## Fe2Co3Pd in P4mm, on the lattice of Fe2Co3Ni
r2SCAN results
remark: without LO-TO splitting
top zone-centre optical mode: 342 cm⁻¹

## AlPS2Se2 in C2
PET-OMat-S+D3(BJ) (machine-learned potential) results
remark: without LO-TO splitting
top zone-centre optical mode: 516 cm⁻¹

## CsCa4P2As in P4/mmm
MACE-MPA-0 (machine-learned potential) results
remark: without LO-TO splitting
top zone-centre optical mode: 231 cm⁻¹

## AgIn3Sb2Te2 in P-4m2, +3% biaxial strain in the (001) plane, other dimensions held
PET-OMAD-S+D3(BJ) (machine-learned potential) results
remark: without LO-TO splitting
top zone-centre optical mode: 173 cm⁻¹

## RbAgSnCl6 in P312
HSE06 results
remark: without LO-TO splitting
top zone-centre optical mode: 301 cm⁻¹

## BaSrCaFeO5 in Imm2
r2SCAN results
remark: doubtful; without LO-TO splitting
top zone-centre optical mode: 558 cm⁻¹

## C15 TiCr2, +1% uniaxial strain along [111]
HSE06 results
remark: without LO-TO splitting
top zone-centre optical mode: 405 cm⁻¹

## CuIrSiS4 in Imma
PET-OMat-S (machine-learned potential) results
remark: without LO-TO splitting
top zone-centre optical mode: 441 cm⁻¹

## CdMnP in P4/nmm
r2SCAN results
remark: without LO-TO splitting
top zone-centre optical mode: 293 cm⁻¹

## In2Ga2SSe3 in Pm, -1% biaxial strain in the (001) plane
PET-OMat-S+D3(BJ) (machine-learned potential) results
remark: without LO-TO splitting
top zone-centre optical mode: 293 cm⁻¹

## Ta3AlB8 in P6/mmm
PBEsol results
remark: without LO-TO splitting
top zone-centre optical mode: 887 cm⁻¹

## ZrS2 in P6_3mc
r2SCAN+D3(BJ) results
remark: without LO-TO splitting
top zone-centre optical mode: 354 cm⁻¹
experiment: ZrS2 (1T trigonal, P-3m1): highest zone-centre phonon 334 cm⁻¹ (300 K, micro-Raman spectroscopy)